Ruddlesden-Popper Sr₂SnO₄ (I4/mmm), -1.6% biaxial strain in the (110) plane by HSE06@PBE → theoretical band gap 4.66 eV [experiment: unstrained Sr2SnO4 (Cmce): optical gap 4.6 eV (roughly, at an unstated temperature, by optical absorption)]
HfZrTi2O8 (C222), +1.5% biaxial strain in the (001) plane, other dimensions held by GGA-PBEsol → average distance from each atom to its closest neighbor 1.997 Å, minimum first-shell coordination distance d_min of Ti 1.985 Å, distance from titanium to the furthest atom in its first coordination sphere 1.996 Å
PtNi3GeSi (P3m1) by GGA-PBEsol → volume 11.9 A^3/atom
RbF (Fm3̄m), on the lattice of CsF by DFT-LDA → G_Hill 10.50 GPa, E_Hill 24.65 GPa, second-order elastic constant C11 23.52 GPa, second-order elastic constant C12 7.15 GPa, second-order elastic constant C44 12.40 GPa [experiment: unstrained RbF (NaCl structure, Fm-3m): shear modulus 12.84 GPa (polycrystal, 298 K, Voigt-Reuss-Hill average of single-crystal constants, from single-crystal elastic constants), Young's modulus 33.35 GPa (polycrystal, 298 K, Voigt-Reuss-Hill average of single-crystal constants, from single-crystal elastic constants)]
Ge8SSe3Te4 (Pm), +2.4% uniaxial strain along [010], other dimensions held by DFT-LDA → hole eff. mass (directional harmonic avg.) 0.352 mₑ
hexagonal BN, -1% biaxial strain in the (0001) plane by DFT-LDA (remark: doubtful) → hole eff. mass (directional harmonic avg.) 1.091 mₑ
half-Heusler NiMnSb by r²SCAN → magnetic moment per atom 1.34 Bohr magnetons per atom [experiment: saturation moment per atom 1.3 μB (half-Heusler, approximate value)]
NbW₃S₃Se₅ (Pm), +3.6% biaxial strain in the (001) plane by DFT-LDA → N(E) within ~0.4 eV of E_F 0.240 states/eV per atom
SrAl₂ZrO₆ (P4/mmm), at 6 GPa by GGA-PBEsol → theoretical band gap 1.76 eV
PbGeMo₂Te₆ (R3) by rev-vdW-DF2 → N(E) within ~0.2 eV of E_F 0.473 states/eV per atom, spin polarization near the Fermi level 81.30 %, highest spin moment of any atom 1.872 Bohr magnetons
ordered Mg₀.₅Zn₀.₅SnO₃ (R3) by PET-OMat-S (machine-learned potential) → volume 11.8 A^3/atom
C40 TaSi2 (P6422) by GGA-PBEsol → cell parameter a 4.765 Å, c-axis length 6.555 Å, crystallographic density D_x 9.166 g/cm^3, average distance from each atom to its closest neighbor 2.566 Å, minimum first-shell coordination distance d_min of Si 2.550 Å, distance from silicon to the furthest atom in its first coordination sphere 3.312 Å [experiment: a = 4.784 Å (hexagonal), density 9.14 g/cm³ (hexagonal, theoretical density)]